compound; space group; case; functional; remark; result
Be2GeSiAs4; P21; -; HSE06 with spin-orbit coupling; -; computed VBM–CBM gap 1.2 eV
ordered Mg0.75Zn0.25Te; P3m1; (11-20) surface plane; band alignment (HSE06, as a correction to r²SCAN+rVV10); -; "HER driving force of conduction-band electrons at pH 7 from HSE06 -0.39 eV; band-edge overpotential for oxygen evolution χ(O₂) at pH 7 (HSE06) 0.30 eV; minimum HSE06 band-edge margin of the lowest-energy surface for straddling the water redox potentials at neutral pH -0.39 eV"
ordered WSe1.5S0.5; P63/mmc; -; r²SCAN+rVV10; -; volume per atom 20 Å³ per atom
Al3 Cs3 Rb1 S8 Tl1; C2; -; r²SCAN, without spin-orbit coupling, at 300 K; -; "electron density-of-states effective mass 1.31 mₑ; hole DOS mass 5.99 mₑ"
Gd1 I4 Na1; P2/c; -; an estimate of Ce³⁺'s light (PBEsol ΔSCF and a learned potential's force constants); -; "predicted Stokes shift ΔS of the Ce³⁺ activator 0.20 eV; estimated spectral width of each of the two luminescence bands of trivalent cerium at 300 K 172 meV"
orthorhombic copper monotelluride; -; (001) surface plane; r²SCAN+D4; -; surface energy 0.2 J m-2
SrCo2GeN; Cmcm; -; r²SCAN; -; total magnetic moment per atom 0.0 μB/atom
Cs3BAs2; C2/c; (111) surface; r²SCAN+rVV10; -; surface energy 0.3 J m-2
NbS3-I; P-1; -; r²SCAN+D4; -; "elastic shear modulus 26 GPa; modulus of elasticity 65 GPa"
pyrochlore gadolinium pyrogermanate; -; (211) surface plane; r²SCAN; -; ionisation energy 5.7 eV
Hf4 N3 P2; R-3m; -; r²SCAN; -; computed VBM–CBM gap 0.0 eV
Co3 Cu2 Pt1; P-3m1; -; r²SCAN; -; formation energy per atom -0.1 eV atom⁻¹
F2 Lu3 O3 P1 Zn1; R-3m; -; G0W0 with spin-orbit coupling; -; computed VBM–CBM gap 2.3 eV
Ho2 Na1 O4 Rb1; P-6m2; -; HSE; 4f levels left out; computed VBM–CBM gap 5.4 eV
Cu2 O11 Ta4; C2/c; -; r²SCAN; -; "crystal density 8.18 g/cm3; energy relative to competing phases 34 meV atom⁻¹; cohesive energy per atom 6.77 eV atom⁻¹"
In1 Sc1 Te2; R-3m; (10-17) surface plane; r²SCAN+rVV10; -; surface energy 0.4 J m-2